DFT results

Calculations on PtAg (P6<sub>3</sub>/mmc) with HSE06 yield a cell volume per atom of 16.1 Å³ per atom. With MACE-MPA-0 (machine-learned potential), we obtain for Nb<sub>2</sub>Ag (P4/nmm) a cell volume per atom of 18.3 Å³ per atom. With r²SCAN, we obtain for MgTi2Rh (P4mm) (at 6 GPa) a cell volume per atom of 15.7 Å³ per atom. Calculations on ordered Sn<sub>0.25</sub>Si<sub>0.125</sub>Ge<sub>0.625</sub> (Cm) with GFN1-xTB (tight binding) yield a cell volume per atom of 25.6 Å³ per atom. With r²SCAN, we obtain for CdAl<sub>2</sub>S<sub>4</sub> (P-42m) a cell volume per atom of 22.6 Å³ per atom. Experimentally, CdAl2S4 (I-4) has a volume of 22.82 Å³/atom (diffraction). With PBEsol, we obtain for Pb3HgSnTe5 (R3m) a cell volume per atom of 31.6 Å³ per atom. With HSE06, we obtain for W<sub>2</sub>AlC (P6<sub>3</sub>/mmc) (-1.5% (10-10) biaxial strain) a cell volume per atom of 12.9 Å³ per atom. Calculations on ordered Zn<sub>0.8</sub>Cd<sub>0.2</sub>S<sub>0.4</sub>Te<sub>0.6</sub> (Cm) with PBEsol yield a cell volume per atom of 25.3 Å³ per atom. Calculations on TiMoNiAl (F-43m) with r²SCAN yield a cell volume per atom of 14.0 Å³ per atom. With PET-MAD-S 1.6+D3(BJ) (machine-learned potential), we obtain for Hf2S3Se (C2/m) a cell volume per atom of 23.6 Å³ per atom. Calculations on SrCu<sub>2</sub>O<sub>2</sub> (I4<sub>1</sub>/amd) with PET-OMAD-S (machine-learned potential) yield a cell volume per atom of 14.2 Å³ per atom. Calculations on H8PNF2 (F-43m) with PBEsol yield a cell volume per atom of 7.4 Å³ per atom. With WC, we obtain for Ba<sub>3</sub>Mg<sub>2</sub>CdO<sub>6</sub> (C2) a cell volume per atom of 17.7 Å³ per atom. With PBEsol, we obtain for Ba<sub>3</sub>HfTi<sub>2</sub>O<sub>9</sub> (P-3m1) a cell volume per atom of 13.1 Å³ per atom. With HSE06, we obtain for ZnGeN<sub>2</sub> (R-3m) a cell volume per atom of 9.5 Å³ per atom. In the lab, ZnGeN2 (Pna21) shows a volume of 11.40 Å³/atom (diffraction). With r2SCAN+D3(BJ), we obtain for CaS<sub>2</sub> (Cmcm) a cell volume per atom of 23.9 Å³ per atom. With r²SCAN, we obtain for Sr<sub>2</sub>PdGa<sub>3</sub> (P-6m2) a cell volume per atom of 25.3 Å³ per atom. Calculations on Au (Fm-3m) (-1.5% uniaxial strain along [001]) with PBEsol (remark: doubtful: the k-mesh, or the interpolation on it, may be too coarse) yield a cell volume per atom of 17.0 Å³ per atom. In experiments on unstrained Au (Fm-3m), the volume is 16.96 Å³/atom (diffraction). With OFR2, we obtain for PdAl<sub>4</sub>Si (R-3m) a cell volume per atom of 17.4 Å³ per atom. Calculations on MgCN<sub>2</sub> (Pnma) with rMS-RPBEl yield a cell volume per atom of 11.0 Å³ per atom. With r2SCAN+SOC, we obtain for Ti<sub>2</sub>VPd (P4<sub>2</sub>/mmc) a cell volume per atom of 15.1 Å³ per atom. With r2SCAN+D3(BJ), we obtain for 2H-VTe<sub>2</sub> (P6<sub>3</sub>/mmc) a cell volume per atom of 25.9 Å³ per atom. When VTe2 (C2/m) is measured, the volume is 24.47 Å³/atom (diffraction). Calculations on AuCuZn4 (C2/m) with PBEsol yield a cell volume per atom of 13.8 Å³ per atom. Calculations on Sc<sub>4</sub>In<sub>2</sub>CN (P-3m1) with r²SCAN yield a cell volume per atom of 17.8 Å³ per atom. With PET-MAD-S 1.6 (machine-learned potential), we obtain for ZnS (P3m1) (-1% (10-10) biaxial strain) a cell volume per atom of 19.4 Å³ per atom. Experimentally, unstrained ZnS (16-layer polytype, P63mc) has a volume of 19.78 Å³/atom (diffraction). With LDA, we obtain for ZrRhPdAl (F-43m) a cell volume per atom of 15.5 Å³ per atom. Calculations on Zr<sub>3</sub>MoSi<sub>2</sub>Ge<sub>2</sub> (Pmm2) with HSE06 yield a cell volume per atom of 17.7 Å³ per atom. Calculations on IrNiSi<sub>4</sub> (P4/mmm) with AM05 yield a cell volume per atom of 14.0 Å³ per atom. With PET-MAD-S 1.6 (machine-learned potential), we obtain for Pt a cell volume per atom of 15.4 Å³ per atom. Experiment gives it a volume of 15.09 Å³/atom (diffraction). With WC, we obtain for AlGaS2Te (Cc) a cell volume per atom of 25.1 Å³ per atom. With LDA, we obtain for BaSrLuAsO<sub>6</sub> (F-43m) a cell volume per atom of 12.7 Å³ per atom. With PET-OMAD-S (machine-learned potential), we obtain for ordered GaP<sub>0.25</sub>As<sub>0.5</sub>Sb<sub>0.25</sub> (R3m) a cell volume per atom of 23.4 Å³ per atom.